When YIn2N3 [Immm] (-0.8% biaxial strain in the (001) plane) is calculated with HSE06@PBE, the calculated energy band gap is 1.20 eV.

When the indium aluminum oxide InAlO3 [#160] (+1.6% uniaxial deformation along [0001], cell otherwise fixed) is calculated with PBEsol, the calculated energy band gap is 1.87 eV.

We ran HSE06@PBE on sphalerite (zinc sulfide) (+1% uniaxial deformation along [110], cell otherwise fixed) and found that its calculated energy band gap is 3.08 eV. Measurements on unstrained ZnS (β, zincblende, F-43m) find a band gap of 3.84 eV.

We ran HSE06 on rutile hafnium oxide and found that its calculated energy band gap is 5.63 eV. In the lab, HfO2 (amorphous) shows a band gap of 5.7 eV (electron energy loss spectroscopy).

When the gallium aluminum arsenide GaAlAs2 [#156] is calculated with GLLB-SC, the calculated energy band gap is 1.31 eV.

We ran rev-vdW-DF2 on 1T-tantalum diselenide ((0001) plane strained biaxially by -2.25%, remaining dimensions unchanged) and found that its calculated energy band gap is 0.00 eV. In experiments on unstrained TaSe2 (phase not stated), the band gap is 0 eV (a metal, no gap).

When the beryllium magnesium zinc oxide Be2MgZn2O5 [#8] (-1.5% (001) biaxial strain) is calculated with PBEsol, the calculated energy band gap is 2.26 eV.

When the rubidium sodium sulfide RbNaS [#129] is calculated with GW (G₀W₀@PBE), the calculated energy band gap is 4.05 eV.

When cubic perovskite lead metastannate [#221] (under an applied pressure of 6 GPa) is calculated with HSE06 (remark: doubtful: the step to a band edge, which was taken from another method's bands, may not hold here), the calculated energy band gap is 3.19 eV. In the lab, PbSnO3 (Fd-3m) at ambient pressure shows a band gap of 2.8 eV (powder, UV-vis diffuse reflectance).

When the tin silicide Sn7Si [#156] is calculated with SCAN, the calculated energy band gap is 0.00 eV.

When the lead vanadium sulfide PbVS3 [#194] is calculated with PW91, the calculated energy band gap is 0.00 eV.

When the tin tungsten oxide SnWO5 [#26] is calculated with HSEsol, the calculated energy band gap is 3.48 eV.

When the cadmium zinc sulfide CdZnS2 [#160] is calculated with rSCAN, the calculated energy band gap is 1.77 eV.

When GeN8Si5 [#6] is calculated with GFN1-xTB (tight binding), the calculated energy band gap is 3.91 eV.

We ran SCAN on Cd2ClP [#160] (+0.8% (0001) biaxial strain) and found that its calculated energy band gap is 0.00 eV.

We ran PBE on Ge2O6TiZr [#160] and found that its calculated energy band gap is 2.45 eV.